Calculated properties

| formula | space group | functional | remark | B/G | longitudinal sound velocity [km/s] | transverse acoustic velocity [km/s] | mean sound speed [km/s] | Debye temperature (ΘD) [K] | minimum lattice thermal conductivity [W/(m K)] | experimental value |
|---|---|---|---|---|---|---|---|---|---|---|
| chromium disilicide | I4/mmm, No. 139 | r2SCAN | metallic, and in good metals electrons carry most of the heat | 1.12 | 9.54 | 6.09 | 6.69 | 880 | 2.4 | CrSi2 (P6222): Debye temperature 793 K (single crystal, from elastic constants, from the single-crystal elastic constants of Nakamura) |
| C₂₄H₁₆Cl₄Cu₂FeN₈ | P1̄, No. 2 | r2SCAN+rVV10 | - | 2.59 | 3.80 | 1.92 | 2.15 | 286 | 0.85 | - |